First-principles data

1. Ga2AlBAs4 in P-42m: HSE06 hybrid DFT atomic volume 20.3 Å^3/atom
2. NaIrTe2 in P63/mmc, #194, +0.75% biaxial strain in the (0001) plane: PBE0 calculated direct gap Eg,dir 1.873 eV, elastic strain energy 1.262 meV per atom, mean in-plane stress σ∥ (positive = tensile) 1.040 GPa
3. delafossite PtCoO2, +2.4% biaxial strain in the (0001) plane: r2SCAN meta-GGA cell parameter a 2.891 angstrom, c-axis length 17.60 angstrom, volumetric mass density 11.18 g/cm^3, mean nearest-neighbour distance 1.935 angstrom, shortest Co–X distance (X in the first shell) 1.915 angstrom, maximum first-shell Co–neighbour separation r_max 1.915 angstrom; vs observed: unstrained PtCoO2 (delafossite, R-3m): a = 2.82, c = 17.8 Å
4. Sc4TiO8 in C2/m, #12, -1.5% biaxial strain in the (010) plane: rigid-ion Morse (force field) (remark: doubtful: it relaxed to a cell whose proportions differ from the given one's by over 8%) elastic strain energy 4.540 meV per atom, mean in-plane stress σ∥ (positive = tensile) -3.632 GPa
5. B6Ge in R-3m, #166: PET-OMat-S (machine-learned potential) frequency of the lowest Γ-point optical mode (negative values denote imaginary frequencies) 135.6 cm^-1
6. BaCaMg in I4mm, +2% biaxial strain in the (110) plane, other dimensions held: r2SCAN meta-GGA frequency of the lowest Γ-point optical mode (negative values denote imaginary frequencies) 81.36 cm^-1
7. RhGeO4 in Cmmm, +2% uniaxial strain along [010]: vdW-DF3-opt1 DOS within ~0.2 eV of EF 0.509 states/eV per atom, elastic strain energy 6.294 meV per atom, σ_uniaxial (tensile > 0) 9.650 GPa
8. VWTi2Si4 in Pmm2, #25: DFT (PBEsol) atomic volume 14.1 Å^3/atom
9. CsZn4P3 in P4/mmm, #123, +2.4% uniaxial strain along [001], other dimensions held: DFT (PBEsol) elastic strain energy 1.806 meV per atom, σ_uniaxial (tensile > 0) 1.382 GPa
10. AgHTe in P21/m, #11: vdW-DF3-opt2 atomic volume 20.2 Å^3/atom
11. Ga4AlAs3N2 in C2, #5, at 12 GPa: HSE06 hybrid DFT atomic volume 15.7 Å^3/atom
12. rock-salt SnTe, +3% uniaxial strain along [110]: DFT (PBEsol) (remark: doubtful: the k-mesh, or the interpolation on it, may be too coarse; without LO-TO splitting) highest-frequency Γ mode without LO–TO splitting 39 cm^-1; vs observed: unstrained SnTe (rock salt, Fm-3m): zone-centre TO phonon = 3.2 meV (4 K)
13. AlAsS3Se in P1, #1: SevenNet-l3i5 (machine-learned potential) bulk modulus B 11 GPa
14. orthorhombic Bi2S3, +1.2% shear strain between [010] and [100]: r²SCAN+D3(BJ) (remark: without LO-TO splitting) highest-frequency Γ mode without LO–TO splitting 307 cm^-1
15. In2S in P-3m1, #164: HSE06 hybrid DFT atomic volume 26.2 Å^3/atom
16. Li2MgCdBiSb in Pmm2, #25: r²SCAN+SOC mh* (harmonic average over directions) 0.082 m₀